{"formula": "Y2RhPd", "sg": "P4/mmm", "case": "neutral Pd vacancy, 32-atom cell, from the pure elements", "xc": "r2SCAN+SOC", "remark": "doubtful: it includes the strain energy of another functional's geometry", "energy of formation [eV]": 1.87}
{"formula": "HfS2", "sg": "R-3m", "case": "sheet, 2 layers", "xc": "HSE12", "calculated Eg [eV]": 2.30, "observed": "bulk HfS2 (P-3m1): band gap 1.9 eV"}
{"formula": "TiHfGe2O8", "sg": "Cm", "xc": "DD-PBE0", "calculated maximum gap around the Fermi energy [eV]": 5.186, "calculated E_LUMO − E_HOMO [eV]": 5.186}
{"formula": "MoNi4", "sg": "I4/m", "case": "(101) surface, 11.9 Å film", "xc": "HISS+SOC", "DOS within ~0.2 eV of EF [states/eV per atom]": 0.491}
{"formula": "TaCs2Br2I4", "sg": "C2/m", "xc": "WC", "DOS within ~0.4 eV of EF [states/eV per atom]": 0.759}
{"formula": "Ga4Au3PdY2", "sg": "C222", "case": "Pb on the Ga site (Pb(Ga)) (site 2 of 3), 1 of 12 replaced", "xc": "r2SCAN+SOC", "remark": "doubtful: it includes the strain energy of another functional's geometry", "energy of substitution [eV]": 1.23}
{"formula": "AlNiTi2", "sg": "I4/mmm", "xc": "PET-OMat-S (machine-learned potential)", "enthalpy of formation [eV atom⁻¹]": -0.43}
{"formula": "NbZrHf2N4", "sg": "R-3m", "case": "Sc on the Zr site (Sc(Zr)), 1 of 4 replaced", "xc": "DFT (PBEsol)", "remark": "doubtful", "DOS within ~0.4 eV of EF [states/eV per atom]": 0.347}
{"formula": "BaPt2Ga2", "sg": "P4/nmm", "case": "(100) surface, 6.7 Å film", "xc": "HISS", "remark": "doubtful", "DOS within ~0.2 eV of EF [states/eV per atom]": 0.326}
{"formula": "Ag2Ga2SSe3", "sg": "P1", "xc": "DFT (PBEsol)", "enthalpy of formation [eV atom⁻¹]": -0.32}
{"formula": "Sn2AuLi2(001) surface", "sg": "I41/amd", "case": "19.6 Å thin film", "xc": "DFT (r2SCAN)", "WF [eV]": 3.90}
{"formula": "CoFe6Ge", "sg": "R-3m", "case": "neutral B in an interstitial position (B(i)), vs. pure elements, 32 atoms/cell", "xc": "DFT (r2SCAN)", "energy of formation [eV]": 1.42}
{"formula": "HfW2O8", "sg": "P-3m1", "case": "sheet, 1 layer", "xc": "rVV10", "cleaving energy [J/m²]": 0.54}
{"formula": "Zn3MgS4(010) surface", "sg": "Cm", "case": "9.6 Å thin film", "xc": "hybrid DFT (HSE06)", "calculated Eg [eV]": 3.85, "observed": "Zn0.75Mg0.25S (alloy, P63mc): band gap 3.95 eV (film, 300 K, optical transmission)"}
{"formula": "Mg2MnO3", "sg": "C2/m", "case": "Ca substituting for Mg, 1 in 8", "xc": "DFT (r2SCAN)", "total magnetic moment per cell [Bohr magnetons]": 0.000, "largest single-site spin moment (m_max) [Bohr magnetons]": 4.370}
{"formula": "Ti6IrPd", "sg": "Pm-3", "case": "neutral Pd vacancy, 32-atom cell", "xc": "r2SCAN+SOC", "DOS within ~0.4 eV of EF [states/eV per atom]": 1.338}
{"formula": "NiPdK2H6", "sg": "P-3m1", "xc": "GAM", "remark": "doubtful: it includes the strain energy of another functional's geometry", "enthalpy of formation [eV atom⁻¹]": -0.05}
{"formula": "IrFe3Sc2", "sg": "R-3m", "case": "neutral Sc monovacancy (V(Sc)), simulation box of 24 atoms", "xc": "DFT (PBEsol)", "DOS within ~0.4 eV of EF [states/eV per atom]": 0.936, "spin polarisation in the vicinity of the Fermi level [%]": -17.90, "total magnetic moment per cell [Bohr magnetons]": 19.25, "largest single-site spin moment (m_max) [Bohr magnetons]": 1.885}
{"formula": "Ir2Nb2Ca", "sg": "I4/mmm", "case": "neutral Ir monovacancy (V(Ir)), simulation box of 25 atoms", "xc": "hybrid DFT (HSE06)", "DOS within ~0.4 eV of EF [states/eV per atom]": 0.425}
{"formula": "PtRhCa6", "sg": "P-31c", "case": "neutral antisite Pt on the Rh sublattice (Pt(Rh)), vs. pure elements, 32 atoms/cell", "xc": "vdW-DF-cx", "remark": "doubtful: it includes the strain energy of another functional's geometry", "energy of formation [eV]": -1.05}
{"formula": "In8Ga2As3PSb6", "sg": "Pm", "xc": "DFT (r2SCAN)", "energy of mixing ΔE_mix (reference states: GaIn4As2Sb3 and GaIn4P2Sb3, both in space group R3m) [meV atom⁻¹]": 0.254}
{"formula": "Pd4TiZrHfAs4", "sg": "Pm", "case": "Sc on the Zr site (Sc(Zr)), 1 of 4 replaced", "xc": "hybrid DFT (HSE06)", "remark": "doubtful: it includes the strain energy of another functional's geometry", "energy of substitution [eV]": -0.17}
{"formula": "Mg2NiS2O2", "sg": "Cmmm", "xc": "PBEsol+U", "remark": "doubtful: it includes the strain energy of another functional's geometry", "energy of mixing ΔE_mix (reference states: Mg2NiO4 and Mg2NiS4, both in space group Cmmm) [meV atom⁻¹]": 42.18}
{"formula": "CaRhSn2", "sg": "Cmcm", "xc": "hybrid DFT (HSE06)", "DOS within ~0.2 eV of EF [states/eV per atom]": 0.319}